{"compound": "hexagonal RhSn", "space_group": "P6₃/mmc", "method": "GGA-PBEsol", "V/N [Å³/atom]": 18.8, "experiment": "RhSn (P213): volume 16.92 Å³/atom (diffraction)"}
{"compound": "orthorhombic V₂Mo₃Si₃", "space_group": "Fmm2", "method": "r2SCAN+rVV10", "V/N [Å³/atom]": 13.7}
{"compound": "La2NF", "space_group": "R-3m", "method": "r²SCAN", "V/N [Å³/atom]": 18.4}
{"compound": "Rb2UO4", "space_group": "I4/mmm", "method": "r²SCAN", "V/N [Å³/atom]": 19.0}
{"compound": "tetragonal InGa", "space_group": "P4/mmm", "system": "no spin", "method": "r²SCAN", "V/N [Å³/atom]": 22.1}
{"compound": "Li2CdGeTe4", "space_group": "I-4", "method": "r2SCAN+rVV10", "V/N [Å³/atom]": 31.1}
{"compound": "tetragonal V₇Pt", "space_group": "I4/mmm", "method": "r²SCAN", "V/N [Å³/atom]": 13.3}
{"compound": "monoclinic KFeS₂", "space_group": "C2/c", "method": "r²SCAN", "V/N [Å³/atom]": 25.0, "experiment": "volume 24.80 Å³/atom (diffraction)"}
{"compound": "Al2Ge2O7", "space_group": "C2/m", "method": "HSE", "V/N [Å³/atom]": 10.7, "experiment": "Al2Ge2O7 (C2/c): volume 11.39 Å³/atom (diffraction)"}
{"compound": "monoclinic PdBr₂", "space_group": "C2/c", "method": "r2SCAN+rVV10", "V/N [Å³/atom]": 26.8, "experiment": "volume 27.39 Å³/atom (diffraction)"}
{"compound": "hexagonal LuCuHgSe₃", "space_group": "P6₃mc", "method": "GGA-PBE", "V/N [Å³/atom]": 25.3}
{"compound": "trigonal Nb₂Al", "space_group": "P3̄m1", "method": "r2SCANh", "V/N [Å³/atom]": 17.3}
{"compound": "trigonal Ce₂N₂S", "space_group": "P3̄m1", "method": "r²SCAN", "V/N [Å³/atom]": 17.8}
{"compound": "orthorhombic BaPdIn₂", "space_group": "Cmcm", "method": "r²SCAN", "V/N [Å³/atom]": 27.3}
{"compound": "hexagonal ZnIn₂S₄", "space_group": "P3m1", "method": "r²SCAN", "V/N [Å³/atom]": 23.2, "experiment": "ZnIn2S4 (R3m): volume 22.65 Å³/atom (diffraction)"}
{"compound": "Sr3RhPt2", "space_group": "P63/mcm", "method": "r2SCAN+rVV10", "V/N [Å³/atom]": 27.0}
{"compound": "cubic Lu₂CuS₄", "space_group": "Fd3̄m", "method": "r²SCAN", "V/N [Å³/atom]": 21.7}
{"compound": "Heusler Au2ZrIn", "space_group": "Fm-3m", "method": "r²SCAN", "V/N [Å³/atom]": 19.4, "experiment": "volume 19.05 Å³/atom (diffraction)"}
{"compound": "hexagonal K₂GeF₆", "space_group": "P6₃mc", "method": "r²SCAN", "V/N [Å³/atom]": 14.5, "experiment": "K2GeF6 (P-3m1): volume 14.13 Å³/atom (diffraction)"}
{"compound": "cubic Pt₇Ag", "space_group": "Fm3̄m", "method": "r²SCAN", "V/N [Å³/atom]": 15.4}
{"compound": "tetragonal LiPdH", "space_group": "P4/mmm", "method": "r²SCAN", "V/N [Å³/atom]": 10.1}
{"compound": "monoclinic Li₂Ca₂(CO₃)₃", "space_group": "C2", "method": "r²SCAN", "V/N [Å³/atom]": 11.2}
{"compound": "trigonal Li₂Cu₃Zn", "space_group": "P3̄m1", "method": "r²SCAN", "V/N [Å³/atom]": 12.2}
{"compound": "monoclinic PbGe₂Se₂S", "space_group": "Cc", "method": "r2SCAN+rVV10", "V/N [Å³/atom]": 24.8}
{"compound": "tetragonal Pd₄Be₃Al", "space_group": "P4/mmm", "method": "r²SCAN", "V/N [Å³/atom]": 11.9}
{"compound": "monoclinic Sc₄O₄(OH)₃F", "space_group": "Pm", "method": "r²SCAN", "V/N [Å³/atom]": 10.6}
{"compound": "monoclinic Hf₂Cl₇", "space_group": "C2", "method": "r2SCAN+rVV10", "V/N [Å³/atom]": 27.3}
{"compound": "orthorhombic Ni₃P", "space_group": "Pnma", "method": "GGA-PBEsol", "V/N [Å³/atom]": 10.8, "experiment": "Ni3P (I-4): volume 10.98 Å³/atom (diffraction)"}
{"compound": "orthorhombic Na₂HgGe", "space_group": "Cmcm", "method": "r²SCAN", "V/N [Å³/atom]": 25.3}
{"compound": "orthorhombic Lu₂CoBe₂B₆", "space_group": "Cmmm", "method": "r²SCAN", "V/N [Å³/atom]": 9.5}
{"compound": "rhombohedral Ba(N₃)₂", "space_group": "R3̄m", "method": "r²SCAN", "V/N [Å³/atom]": 18.2}
{"compound": "cubic CaTe", "space_group": "F4̄3m", "system": "no spin", "method": "r2SCAN+rVV10", "V/N [Å³/atom]": 43.8, "experiment": "CaTe (Fm-3m): volume 31.93 Å³/atom (diffraction)"}